Computed values

Formula	Space group	Case	Theory	Remark	Result	observed
trigonal ScYCs2Se4	P-3m1, #164	+3.6% biaxial strain in the (11-20) plane	r2SCAN	-	volume per atom 32.6 Å³ per atom	-
cubic molybdenum dioxide (MoO2)	Pa-3, #205	-	SCAN+rVV10	-	volume per atom 10.4 Å³ per atom	MoO2 (P21/c): volume = 10.96 Å³/atom (diffraction)
triclinic WOBrCl3	P1, #1	-	PBEsol	-	theoretical Eg (direct) 1.371 eV	-
tetragonal Sc2S2Te	I4/mmm, #139	-	SevenNet-l3i5 (machine-learned potential)	-	lowest q = 0 optical phonon frequency ν_opt (minus sign if imaginary) -81.20 1/cm	-
trigonal NiSrSeO6	P312, #149	on the lattice of SrNiTeO6	PBEsol	-	second-order elastic constant C33 110.6 GPa; second-order elastic constant C44 36.22 GPa; Poisson's ratio (Hill) 0.244; polycrystalline longitudinal sound velocity 5.703 km/s; aggregate shear-wave velocity VS 3.321 km/s; Debye characteristic temperature from elastic data 464.2 K	-
tetragonal Ba6SiGeO2	P4/mmm, #123	-	LDA	-	ΔHf -1.45 eV/atom	-
Li8Zn	I4/mmm	-	AM05	-	ΔHf -0.01 eV/atom	-
B20 cobalt monosilicide	P213, #198	-3% biaxial strain in the (110) plane	GFN1-xTB (tight binding)	-	E_strain 20.20 meV/atom; mean in-plane stress σ∥ (positive = tensile) -9.505 GPa	-
hexagonal strontium nickelate (SrNiO3)	P63mc, #186	-2.25% biaxial strain in the (11-20) plane, other dimensions held	r2SCAN	doubtful	directionally averaged hole effective mass (harmonic mean) 3.847 m_e	-
monoclinic Al4AgMgBa2	C2/m, #12	-	HSE06	-	volume per atom 28.6 Å³ per atom	-
AuHgF5	C2/m	-	PBEsol	-	calculated density 6.927 g/cm3; lattice parameter a 10.46 Å	-
trigonal AlZnNi4Hf2	P-3m1, #164	-	M06-SX	-	electronic density of states near the Fermi level (within about 0.2 eV) 0.395 states/eV per atom	-